Simulation summary

Formula	Space group	System	experimental value	Functional	Remark	Result
InGa4Sb5	R3m	+1% biaxial strain in the (0001) plane	-	PET-OMat-S (machine-learned potential)	-	V/N 31.8 A^3/atom
Al₃SbAs₂	No. 156	sheared by +4.5% between the [11-20] and [1-100] axes	-	GW (G0W0@LDA)	-	calculated smallest direct gap 0.742 eV
Nb6BiSb	Pm-3	-1% biaxial strain in the (001) plane	-	GGA-PBEsol	-	elastic strain energy 4.472 meV/atom; direction-averaged in-plane stress σ_ip (positive for tension) -3.840 GPa
NbWS₄	No. 8	+2% (100) biaxial strain	-	r2SCAN+D3(BJ)	-	calculated band gap 0.00 eV
V₃Mn₂CoC	No. 227	-	-	GGA-PBE	-	calculated lowest unoccupied minus highest occupied band energy on the Brillouin-zone sampling grid (can exceed the band gap, 0 if smaller than 0.1 eV) 0.00 eV
Sc₂InGa₃N₆	No. 6	-	-	GGA-PBEsol	doubtful	hole eff. mass (directional harmonic avg.) 0.823 m_0
ZrW2NbC4	Pmm2	at 5 GPa	-	GGA-PBE	-	density of electronic states g(E) within roughly 0.2 eV on either side of the Fermi level 0.575 states/eV per atom
yttrium monoaluminate	No. 167	-	YAlO3 (Pnma): longitudinal speed of sound 8.127 km/s (isotropic value from measured K); YAlO3 (perovskite structure, Pnma): transverse speed of sound 4.57 km/s (polycrystal)	PET-OMat-S (machine-learned potential)	doubtful: the cell is unstable against strain in DFT	c44 109.6 GPa; Poisson's ratio ν_H in the Hill approximation 0.399; isotropic aggregate V_P 6.861 km s⁻¹; isotropic aggregate V_S 2.816 km s⁻¹; θ_D from the mean sound velocity 435.4 K
Pb₂HfNbO₆	No. 123	+2.4% (110) biaxial strain	-	vdW-DF2	-	density of electronic states g(E) within roughly 0.2 eV on either side of the Fermi level 0.449 states/eV per atom
Nb₃Au	No. 223	-3% [111] uniaxial strain, lateral dimensions fixed	-	GGA-PBEsol	-	elastic strain energy 14.53 meV/atom; uniaxial stress (tension positive) -8.801 GPa
Hf2ZrTiO8	C222	+4.5% biaxial strain in the (001) plane	-	rev-vdW-DF2	doubtful	hole eff. mass (directional harmonic avg.) 1.879 m_0
ZrWC₂	No. 187	-	-	GGA-PBEsol	-	formation energy from the elements -0.16 eV atom⁻¹
Ni₂CuPb	No. 156	-	-	r2SCAN meta-GGA	-	V/N 13.8 A^3/atom
GaAl₂SbAs₂	No. 156	-	-	r2SCAN+rVV10	-	V/N 24.8 A^3/atom
alpha-caesium lead iodide	No. 221	at 3 gigapascals	CsPbI3 (Pnma) at ambient pressure: volume 44.39 Å³/atom (293 K, diffraction)	GGA-PBE	-	V/N 45.4 A^3/atom
IrMoO5	Amm2	-2.4% biaxial strain in the (001) plane	-	r2SCAN meta-GGA	-	density of electronic states g(E) within roughly 0.2 eV on either side of the Fermi level 0.230 states/eV per atom; direction-averaged in-plane stress σ_ip (positive for tension) -15.53 GPa